Simulation summary

| formula | symmetry | system | theory | remark | result | measured |
|---|---|---|---|---|---|---|
| CrLaPO6 | Cc, #9 | temperature: 300 | DFT-HSE06 | without scattering by spins | lattice thermal conductivity in its best direction at 300 K by the Boltzmann equation in HSE06 4.41 W/(m K); mean lattice thermal conductivity with one isotope of each element at 300 K by the Boltzmann equation in HSE06 3.83 W/(m K); lattice thermal conductivity along a at 300 K by the Boltzmann equation in HSE06 4.40 W/(m K); lattice thermal conductivity along b at 300 K by the Boltzmann equation in HSE06 4.06 W/(m K); lattice thermal conductivity along c at 300 K by the Boltzmann equation in HSE06 3.03 W/(m K) | - |
| Al2Te3 | Cc, #9 | - | DFT-HSE06 | - | theoretical least direct gap 2.26 eV | Al2Te3 (wurtzite, P63mc): optical gap = 2.2 eV (300 K) |
| ordered AlSb0.5P0.5 | P-4m2, #115 | (110) slab | DFT-r2SCAN | - | surface energy 0.92 J/m² | - |
| WMoB | Fmmm | (100) surface | DFT-r2SCAN | - | work function 5.01 eV | - |
| ordered HgSe0.25S0.75 | P3221, #154 | - | r2SCAN+rVV10 | - | volume 24.4 Å³ per atom | - |
| HgGeP2O8 | C2/m, #12 | - | DFT-HSE06 | - | net moment 0.00 μB per atom | - |
| hexagonal ZnTe | P63mc, #186 | - | DFT-HSE06 | - | theoretical least direct gap 2.33 eV; theoretical band gap with spin-orbit coupling 2.02 eV | ZnTe (P63mc): band gap = 2.3 eV (nanostructure, micro-photoluminescence of single nanowires at room temperature) |
| Sr2ZnSi2O7 | P-421m | - | DFT-HSE06 | - | theoretical band gap 5.81 eV | - |